Computed values

r2SCAN meta-GGA run on intermetallic CrAu5 (No. 65) finished: site magnetic moment (max.) = 3.83 Bohr magnetons, net magnetization = 0.00 T, abs(P(EF)) = 0.00 %, FM stabilisation energy against the most favourable competing order = -31 meV per magnetic atom
r2SCAN+rVV10 run on calcium nickel rhodium carbide CaNi3RhC (No. 191) (remark: the magnetic order is undecided) finished: site magnetic moment (max.) = 0.40 Bohr magnetons, net magnetization = 0.00 T, abs(P(EF)) = 0.00 %, FM stabilisation energy against the most favourable competing order = -4 meV per magnetic atom
r2SCAN+rVV10 run on Hg8Cd7NbTe8S8 (P1) (remark: the magnetic order is undecided) finished: site magnetic moment (max.) = 1.15 Bohr magnetons, net magnetization = 0.00 T, abs(P(EF)) = 0.00 %, FM stabilisation energy against the most favourable competing order = -1 meV per magnetic atom
r2SCAN+rVV10 run on thallium mercury tungsten telluride Tl16Hg7WTe16 (No. 8) finished: site magnetic moment (max.) = 2.05 Bohr magnetons, net magnetization = 0.00 T, FM stabilisation energy against the most favourable competing order = -22 meV per magnetic atom
r2SCAN+rVV10 run on intermetallic Ti5In2Al (No. 139) (remark: the magnetic order is undecided) finished: site magnetic moment (max.) = 0.55 Bohr magnetons, net magnetization = 0.00 T, abs(P(EF)) = 0.00 %
r2SCAN meta-GGA run on lanthanum cobalt oxide La3CoO7 (No. 63) finished: site magnetic moment (max.) = 1.37 Bohr magnetons, net magnetization = 0.15 T, FM stabilisation energy against the most favourable competing order = 2 meV per magnetic atom
r2SCAN+U run on BiZn4Cr3P8O28 (No. 1) finished: site magnetic moment (max.) = 3.15 Bohr magnetons, net magnetization = 0.00 T, FM stabilisation energy against the most favourable competing order = -1 meV per magnetic atom
GGA-PBEsol run on La8V7WO32 (P1) (remark: the magnetic order is undecided) finished: site magnetic moment (max.) = 0.50 Bohr magnetons, net magnetization = 0.02 T, FM stabilisation energy against the most favourable competing order = 0.0 meV per magnetic atom
r2SCAN+U+rVV10 run on Cu2VO7As (No. 8) finished: site magnetic moment (max.) = 0.72 Bohr magnetons, net magnetization = 0.00 T, FM stabilisation energy against the most favourable competing order = -6 meV per magnetic atom
r2SCAN+U run on yttrium molybdenum fluoride YMoF6 (No. 148) finished: site magnetic moment (max.) = 1.76 Bohr magnetons, net magnetization = 0.00 T, FM stabilisation energy against the most favourable competing order = -1 meV per magnetic atom
r2SCAN meta-GGA run on chromium gallium carbide (No. 194) finished: site magnetic moment (max.) = 1.84 Bohr magnetons, net magnetization = 0.00 T, abs(P(EF)) = 0.00 %, FM stabilisation energy against the most favourable competing order = -102 meV per magnetic atom
r2SCAN+U run on SrMnP2O7 (P21/c) finished: site magnetic moment (max.) = 4.17 Bohr magnetons, net magnetization = 0.00 T, FM stabilisation energy against the most favourable competing order = -1 meV per magnetic atom
r2SCAN meta-GGA run on intermetallic CePt2Au3 (No. 191) (remark: the magnetic order is undecided) finished: site magnetic moment (max.) = 1.01 Bohr magnetons, net magnetization = 0.00 T, abs(P(EF)) = 0.00 %
r2SCAN+U run on βII-lithium cobalt orthosilicate finished: site magnetic moment (max.) = 2.51 Bohr magnetons, net magnetization = 0.00 T, FM stabilisation energy against the most favourable competing order = -5 meV per magnetic atom
r2SCAN+U run on Mn15GeO4F24 (No. 8) finished: site magnetic moment (max.) = 4.26 Bohr magnetons, net magnetization = 0.00 T, FM stabilisation energy against the most favourable competing order = -23.1 meV per magnetic atom
r2SCAN+U run on Bi7Cu16O32P (No. 5) finished: site magnetic moment (max.) = 0.63 Bohr magnetons, net magnetization = 0.00 T
r2SCAN meta-GGA run on intermetallic Co4Ga3Sn (No. 166) (remark: the magnetic order is undecided) finished: site magnetic moment (max.) = 0.99 Bohr magnetons, net magnetization = 0.00 T, abs(P(EF)) = 0.00 %, FM stabilisation energy against the most favourable competing order = -4 meV per magnetic atom
r2SCAN meta-GGA run on zirconium zinc oxide Zr3Zn2O (No. 213) (remark: the magnetic order is undecided) finished: site magnetic moment (max.) = 0.08 Bohr magnetons, net magnetization = 0.08 T, abs(P(EF)) = 7 %, FM stabilisation energy against the most favourable competing order = 2 meV per magnetic atom
r2SCAN meta-GGA run on iron nickel nitride Fe3NiN (No. 221) finished: site magnetic moment (max.) = 2.57 Bohr magnetons, net magnetization = 1.94 T, abs(P(EF)) = 72 %, FM stabilisation energy against the most favourable competing order = 102 meV per magnetic atom [measured: saturation moment per atom = 1.43 μB (powder)]
r2SCAN+rVV10 run on intermetallic Y6MnBi2 (No. 189) finished: site magnetic moment (max.) = 3.90 Bohr magnetons, net magnetization = 0.06 T, abs(P(EF)) = 26 %, FM stabilisation energy against the most favourable competing order = 119 meV per magnetic atom
r2SCAN meta-GGA run on titanium chromium carbide TiCrC2 (No. 194) finished: site magnetic moment (max.) = 0.62 Bohr magnetons, net magnetization = 0.00 T, abs(P(EF)) = 0.00 %, FM stabilisation energy against the most favourable competing order = -5 meV per magnetic atom
r2SCAN meta-GGA run on intermetallic Y3Tl (No. 221) finished: site magnetic moment (max.) = 0.43 Bohr magnetons, net magnetization = 0.19 T, abs(P(EF)) = 71 %, FM stabilisation energy against the most favourable competing order = 16 meV per magnetic atom
HSEsol run on MnAg18N6Se5O18 (No. 1) (remark: the magnetic order is undecided) finished: site magnetic moment (max.) = 1.34 Bohr magnetons, net magnetization = 0.02 T
r2SCAN+rVV10 run on Bi7NbAs8S24 (P1) finished: site magnetic moment (max.) = 1.01 Bohr magnetons, net magnetization = 0.00 T, FM stabilisation energy against the most favourable competing order = -6 meV per magnetic atom